Computed values

ZnCo4La2Ge3 in P-4m2 by hybrid DFT (HSE06) => calculated band gap 0.00 eV
AlCuSeS in Cm by hybrid DFT (HSE06) (remark: doubtful) => calculated band gap 0.38 eV
VMoC in Cmmm by r2SCAN-L => calculated band gap 0.00 eV [expt.: VMoC (hexagonal): band gap = 0 eV (a metal, no gap)]
tin monoxide in Pmn21 by rVV10 => calculated band gap 1.44 eV [expt.: SnO (P4/nmm): band gap = 0.7 eV (indirect, optical absorption)]
ordered Hg0.25Zn0.75S0.75Se0.25 in R3m by DD-RSH-CAM => calculated band gap 2.49 eV
orthorhombic CuSrO2, at 5 GPa by DFT (r2SCAN) => calculated band gap 0.00 eV [expt.: CuSrO2 (Cmcm) at ambient pressure: band gap = 1.42 eV (single crystal, 300 K, polarized absorption)]
NaLaRuH6 in F-43m, +2.25% shear strain between [001] and [110] by DFT (r2SCAN) => calculated band gap 2.62 eV
zinc sulfide in P63mc by hybrid DFT (HSE06) => calculated band gap 3.39 eV [expt.: ZnS (phase not stated): band gap = 3.8 eV (298 K)]
Al6PAs2Sb3 in P3m1 by HISS+SOC => calculated band gap 1.21 eV
Cu2BaGeSe4 in I222, +1.5% biaxial strain in the (001) plane by hybrid DFT (HSE06) => calculated band gap 1.34 eV [expt.: unstrained Cu2BaGeSe4 (trigonal, P31): band gap = 1.88 eV (single crystal)]
GaAl3InCuO8 in R3m, -0.5% biaxial strain in the (0001) plane by hybrid DFT (HSE06) => calculated band gap 1.51 eV
ordered In0.25Al0.5Ga0.25As0.5Sb0.5 in Pm by hybrid DFT (HSE06) => calculated band gap 0.73 eV
Sc2Te2Se in Cc, +1.5% shear strain between [010] and [001] by DSH => calculated band gap 1.35 eV
ordered Cd0.2Hg0.2Zn0.6Te in Imm2 by SCAN => calculated band gap 0.72 eV
SnCoLa2 in R3m by hybrid DFT (HSE06) => calculated band gap 0.00 eV
Zr3SSe5 in P3m1, at 4 GPa by M08-SO => calculated band gap 2.73 eV
ordered Cu2Si0.5Ge0.5S2Te in Cm by DFT (LDA) => calculated band gap 0.25 eV
Sc3LaN4 in P-43m, on the lattice of YSc3N4 by DFT (r2SCAN) => calculated band gap 2.51 eV
Ge5Si2C in P3m1, +0.75% uniaxial strain along [11-20] by hybrid DFT (HSE06) => calculated band gap 0.00 eV
SnCu in P2/m by OFR2 => calculated band gap 0.00 eV
SnZrS4 in P3m1, 1 + 1 superlattice by HSE06+D3(BJ) => calculated band gap 1.87 eV
Ra2ZrSnO6 in Fm-3m, +2% biaxial strain in the (001) plane, other dimensions held by r2SCAN+D3(BJ) => calculated band gap 3.95 eV
Ag3SeF2 in Immm by HISS (remark: doubtful: it relaxed to a cell whose proportions differ from the given one's by over 8%) => calculated band gap 0.00 eV
Hg3As2Cl2 in P-1 by vdW-DF3-opt2 => calculated band gap 0.61 eV
Mo2H in C2/m, on the lattice of V2H by DFT-PBEsol => calculated band gap 0.00 eV
In5N2P2As in R3m, +0.8% biaxial strain in the (0001) plane by r2SCAN+SOC => calculated band gap 0.00 eV
PtNbTa in Fmmm, on the lattice of TaNbCo by hybrid DFT (HSE06) => calculated band gap 0.00 eV
Ir2Ni in P-3m1, -2% uniaxial strain along [11-20] by PBEsol+DMFT => calculated band gap 0.00 eV
PbCdSSe in P-6m2 by rev-vdW-DF2 => calculated band gap 0.46 eV
fluorite-type platinum dialuminide, +2.4% uniaxial strain along [111] by rev-vdW-DF2 => calculated band gap 0.00 eV [expt.: unstrained PtAl2 (Fm-3m): band gap = 0 eV (a metal, no gap)]
PdCa5 in P-62m by DFT-PBEsol => calculated band gap 0.00 eV
chalcopyrite CuInS2 in I-42d by DFT (LDA) (remark: doubtful: the gap is so narrow that the bands may be crossed or inverted) => calculated band gap 0.05 eV [expt.: band gap = 1.53 eV (chalcopyrite, 300 K)]